Simulation summary

Na2Ti2NbTe5 in Pmm2 was studied in r²SCAN, where its largest atomic magnetic moment equals 1.16 Bohr magnetons, its magnetization equals 0.00 T, its abs(P(E<sub>F</sub>)) equals 0.00 % and its energy of the lowest non-ferromagnetic order relative to the ferromagnetic state equals -13 meV per magnetic atom.
monoclinic VGaO<sub>3</sub> in C2/c was studied in r2SCAN+U, where its largest atomic magnetic moment equals 1.54 Bohr magnetons, its magnetization equals 0.00 T and its energy of the lowest non-ferromagnetic order relative to the ferromagnetic state equals -22.5 meV per magnetic atom.
monoclinic Fe<sub>2</sub>NiSiO<sub>6</sub> in P2<sub>1</sub>/c was studied in r2SCAN+U (remark: the magnetic order is undecided), where its largest atomic magnetic moment equals 3.82 Bohr magnetons, its magnetization equals 0.21 T and its energy of the lowest non-ferromagnetic order relative to the ferromagnetic state equals -175 meV per magnetic atom.
orthorhombic Ni<sub>8</sub>CrSi<sub>2</sub> in Immm was studied in r²SCAN, where its largest atomic magnetic moment equals 2.29 Bohr magnetons, its magnetization equals 0.00 T, its abs(P(E<sub>F</sub>)) equals 0.00 % and its energy of the lowest non-ferromagnetic order relative to the ferromagnetic state equals -18 meV per magnetic atom.
Within r2SCAN+U, monoclinic PtNiDyO<sub>4</sub> in C2/c (remark: 4f moments left out; the magnetic order is undecided) is found to have a largest atomic magnetic moment of 1.52 Bohr magnetons, a magnetization of 0.00 T, an abs(P(E<sub>F</sub>)) of 0.00 % and an energy of the lowest non-ferromagnetic order relative to the ferromagnetic state of -1 meV per magnetic atom.
Mg3VN2Se2 in P21 was studied in r2SCAN+rVV10 (remark: the magnetic order is undecided), where its largest atomic magnetic moment equals 0.70 Bohr magnetons, its magnetization equals 0.09 T and its energy of the lowest non-ferromagnetic order relative to the ferromagnetic state equals 0.0 meV per magnetic atom.
CoPd2F6 in P42/mnm was studied in r2SCAN+U, where its largest atomic magnetic moment equals 2.61 Bohr magnetons, its magnetization equals 0.00 T and its energy of the lowest non-ferromagnetic order relative to the ferromagnetic state equals -56 meV per magnetic atom.
Within r2SCAN+rVV10, triclinic Sn<sub>3</sub>CrP<sub>4</sub> in P1 is found to have a largest atomic magnetic moment of 1.76 Bohr magnetons, a magnetization of 0.02 T and an abs(P(E<sub>F</sub>)) of 12 %.
Within r2SCAN+U, tetragonal V<sub>2</sub>AlO<sub>4</sub> in P4<sub>1</sub>22 is found to have a largest atomic magnetic moment of 2.11 Bohr magnetons, a magnetization of 0.00 T and an energy of the lowest non-ferromagnetic order relative to the ferromagnetic state of -65 meV per magnetic atom.
Within r2SCAN+U, orthorhombic Mn<sub>2</sub>CaF<sub>6</sub> in Pbcn is found to have a largest atomic magnetic moment of 4.19 Bohr magnetons, a magnetization of 0.00 T and an energy of the lowest non-ferromagnetic order relative to the ferromagnetic state of -8 meV per magnetic atom.
orthorhombic RuSnBaO<sub>5</sub> in Pmma was studied in r²SCAN, where its largest atomic magnetic moment equals 0.90 Bohr magnetons, its magnetization equals 0.00 T and its energy of the lowest non-ferromagnetic order relative to the ferromagnetic state equals -156 meV per magnetic atom.
tetragonal Co<sub>7</sub>Y<sub>6</sub>CaC<sub>7</sub> in P4<sub>2</sub>/mmc was studied in r²SCAN, where its largest atomic magnetic moment equals 1.51 Bohr magnetons, its magnetization equals 0.00 T, its abs(P(E<sub>F</sub>)) equals 0.00 % and its energy of the lowest non-ferromagnetic order relative to the ferromagnetic state equals -57 meV per magnetic atom.
Within r2SCAN+rVV10, triclinic GeV<sub>2</sub>S<sub>7</sub> in P1 (remark: the magnetic order is undecided) is found to have a largest atomic magnetic moment of 0.92 Bohr magnetons, a magnetization of 0.04 T and an energy of the lowest non-ferromagnetic order relative to the ferromagnetic state of -1 meV per magnetic atom.
CoSnNbO6 in P2 was studied in r2SCAN+U+rVV10, where its largest atomic magnetic moment equals 3.02 Bohr magnetons, its magnetization equals 0.00 T and its energy of the lowest non-ferromagnetic order relative to the ferromagnetic state equals -15 meV per magnetic atom.
Within r²SCAN, Y3B2 in Immm is found to have a largest atomic magnetic moment of 0.15 Bohr magnetons, a magnetization of 0.00 T and an abs(P(E<sub>F</sub>)) of 0.00 %.
Within r2SCAN+U+rVV10, Fe9(OH)27·5H2O in P1 (remark: the magnetic order is undecided) is found to have a largest atomic magnetic moment of 4.03 Bohr magnetons, a magnetization of 0.09 T and an energy of the lowest non-ferromagnetic order relative to the ferromagnetic state of -111 meV per magnetic atom.
orthorhombic AgKF<sub>3</sub> in Pnma was studied in r²SCAN, where its largest atomic magnetic moment equals 0.45 Bohr magnetons, its magnetization equals 0.00 T and its energy of the lowest non-ferromagnetic order relative to the ferromagnetic state equals -31 meV per magnetic atom. In experiments on AgKF3 (Pnma), the ordered moment is 0.47 μB (orthorhombic distorted perovskite, for Ag, 2 K, powder neutron diffraction).
Within HSE06, Li2MnO2 in I-42d is found to have a largest atomic magnetic moment of 3.91 Bohr magnetons, a magnetization of 0.00 T and an energy of the lowest non-ferromagnetic order relative to the ferromagnetic state of -149 meV per magnetic atom.
Ti2AuZnSb3 in Cm was studied in r2SCAN+rVV10, where its largest atomic magnetic moment equals 0.50 Bohr magnetons and its energy of the lowest non-ferromagnetic order relative to the ferromagnetic state equals -16 meV per magnetic atom.
Within r²SCAN, trigonal TiMnN<sub>2</sub> in P3m1 is found to have a largest atomic magnetic moment of 3.42 Bohr magnetons, a magnetization of 0.00 T and an energy of the lowest non-ferromagnetic order relative to the ferromagnetic state of -491 meV per magnetic atom.
Within r2SCAN+U, Cr2GeO5 in Cmcm is found to have a largest atomic magnetic moment of 2.37 Bohr magnetons, a magnetization of 0.00 T and an energy of the lowest non-ferromagnetic order relative to the ferromagnetic state of -16 meV per magnetic atom.
rhombohedral RbOsB<sub>2</sub>O<sub>6</sub> in R-3 was studied in r²SCAN, where its largest atomic magnetic moment equals 1.37 Bohr magnetons, its magnetization equals 0.00 T and its energy of the lowest non-ferromagnetic order relative to the ferromagnetic state equals -32 meV per magnetic atom.
monoclinic Th<sub>2</sub>CrMnS<sub>6</sub> in P2<sub>1</sub>/c was studied in r²SCAN, where its largest atomic magnetic moment equals 4.19 Bohr magnetons, its magnetization equals 0.00 T and its energy of the lowest non-ferromagnetic order relative to the ferromagnetic state equals -35 meV per magnetic atom.
Within r²SCAN, orthorhombic Y<sub>4</sub>Ge in Pbcm is found to have a largest atomic magnetic moment of 0.44 Bohr magnetons, a magnetization of 0.15 T and an abs(P(E<sub>F</sub>)) of 81 %.
Fe3AlO6 in R3 was studied in r²SCAN, where its largest atomic magnetic moment equals 3.80 Bohr magnetons, its magnetization equals 0.60 T and its energy of the lowest non-ferromagnetic order relative to the ferromagnetic state equals -262 meV per magnetic atom.
zincblende CrS was studied in r²SCAN (remark: the magnetic order is undecided), where its largest atomic magnetic moment equals 3.42 Bohr magnetons, its magnetization equals 1.12 T, its abs(P(E<sub>F</sub>)) equals 100 % and its energy of the lowest non-ferromagnetic order relative to the ferromagnetic state equals 0.0 meV per magnetic atom. In experiments on CrS (monoclinic, C2/c), the ordered moment is 3.4 μB (for Cr, neutron diffraction).
Within r2SCAN+rVV10, HfTi2Nb6WSe16 in P-6m2 is found to have a largest atomic magnetic moment of 0.71 Bohr magnetons, a magnetization of 0.00 T and an abs(P(E<sub>F</sub>)) of 0.00 %.
Within r2SCAN+U, KCo3O4 in P3121 is found to have a largest atomic magnetic moment of 2.79 Bohr magnetons, a magnetization of 0.22 T and an energy of the lowest non-ferromagnetic order relative to the ferromagnetic state of -79 meV per magnetic atom.
Within r²SCAN, triclinic RhCu<sub>2</sub>O<sub>2</sub>F in P-1 (remark: the magnetic order is undecided) is found to have a largest atomic magnetic moment of 0.60 Bohr magnetons, a magnetization of 0.04 T, an abs(P(E<sub>F</sub>)) of 81 % and an energy of the lowest non-ferromagnetic order relative to the ferromagnetic state of 0.0 meV per magnetic atom.
monoclinic ZrPtAg<sub>2</sub>O<sub>5</sub> in P2<sub>1</sub>/c was studied in r²SCAN, where its largest atomic magnetic moment equals 0.32 Bohr magnetons, its magnetization equals 0.00 T, its abs(P(E<sub>F</sub>)) equals 0.00 % and its energy of the lowest non-ferromagnetic order relative to the ferromagnetic state equals -5 meV per magnetic atom.
Within r2SCAN+rVV10, tetragonal ZrCu<sub>2</sub>O<sub>4</sub> in I4<sub>1</sub>/a is found to have a largest atomic magnetic moment of 0.61 Bohr magnetons, a magnetization of 0.00 T and an energy of the lowest non-ferromagnetic order relative to the ferromagnetic state of -4 meV per magnetic atom.
VBSeS3 in C2/m was studied in r2SCAN+rVV10 (remark: the magnetic order is undecided), where its largest atomic magnetic moment equals 1.23 Bohr magnetons, its magnetization equals 0.00 T, its abs(P(E<sub>F</sub>)) equals 0.00 % and its energy of the lowest non-ferromagnetic order relative to the ferromagnetic state equals 0.0 meV per magnetic atom.